First-principles data

- CdAl4Sb4Te (R3m, no. 160): PBEsol hole mass (harmonic mean over directions) 0.184 m_e
- Ag3P11 (Cm), -4.5% biaxial strain in the (001) plane, other dimensions held: HSE06 computed smallest direct gap 1.806 eV
- Ru2RhNi2Ga5 (R-3m, no. 166), +0.5% uniaxial strain parallel to [0001]: LDA volume 13 Å³/atom
- Pb3HgTe4 (P-1), P-1 order: r²SCAN volume 35 Å³/atom
- Fe2S3 (R-3): PBEsol lattice constant a 5.674 Å, lattice constant c 14.75 Å, density 5.036 g/cm³, mean distance to the nearest neighbour 2.186 Å; vs observed: Fe2S3 (phase not stated): density = 4.3 g/cm³ (293 K)
- ordered Hf0.2Ti0.8N (I4/mmm, no. 139): SCAN computed band gap 0.0 eV
- CaLiGa3 (I-4m2): r²SCAN bulk modulus 53 GPa
- SnGeSi4 (Cm, no. 8): PET-OMAD-S (machine-learned potential) volume 22 Å³/atom
- Ca2CoZnO6 (C2/m, no. 12): PBEsol energy of formation -1.8 eV/atom
- MgB4 (Pnma, no. 62), biaxial ε∥ = +1.2%, (100) plane: M06-HF computed smallest direct gap 4.556 eV
- CsYCdCl6 (P312): PBEsol energy of formation -1.9 eV/atom
- RaMnTeO6 (P312, no. 149): SCAN (remark: without LO-TO splitting) top optical phonon 690 cm-1
- Y2Fe2O5 (P4_2/m, no. 84): PET-OMat-S (machine-learned potential) lowest optical phonon at the zone centre (negative if imaginary) 82.58 cm⁻¹
- NpRh2Ge2 (I4/mmm, no. 139), +4.5% strain along [001], no Poisson relaxation: PBEsol+SOC net moment 0.7 μB/atom
- β-ZnB4O7: PBEsol lattice constant a 10.82 Å, lattice constant b 6.489 Å, lattice constant c 5.173 Å, density 4.034 g/cm³, mean distance to the nearest neighbour 1.508 Å; vs observed: a = 10.85, b = 6.489, c = 5.173 Å (on the paper's own axes)
- V2RhCo (P4/mmm, no. 123): PET-OMat-S (machine-learned potential) energy of formation -0.2 eV/atom
- CO2 phase III: r²SCAN-L hole mass (harmonic mean over directions) 3.387 m_e
- In3Al2As2Sb3 (Cm, no. 8): HSE06 volume 30 Å³/atom
- Ba2Ag4CuGe3 (P-4m2), +0.5% biaxial strain in the (001) plane: PBEsol computed band gap 0.0 eV
- Ca2IrZnC (P4/mmm, no. 123), at 15 GPa: r²SCAN density of states within about 0.2 eV of the Fermi level 0.423 states/eV per atom
- TiGe (P2_13, no. 198): HSE06 density of states within about 0.2 eV of the Fermi level 0.600 states/eV per atom
- GeC (P-6m2): MS2 (remark: doubtful: it includes the strain energy of another functional's geometry) energy of formation 1.6 eV/atom
- Sc3HfAg4 (I4/mmm, no. 139), ordered I4/mmm structure with 42% unlike-atom pairs: PET-OMat-S (machine-learned potential) energy of formation -0.2 eV/atom
- PbSnTe2 (P4/mmm, no. 123): PBEsol bulk modulus 46 GPa